Measurements on InAs0.50Sb0.50 (alloy, zinc blende, F-43m) find a band gap of 0.11 eV (film, 5 K, magneto-infrared transmission).
Task: estimate the HSE06 result for In2SbAs (space group P-4m2).
Answer: calculated electronic band gap 0.14 eV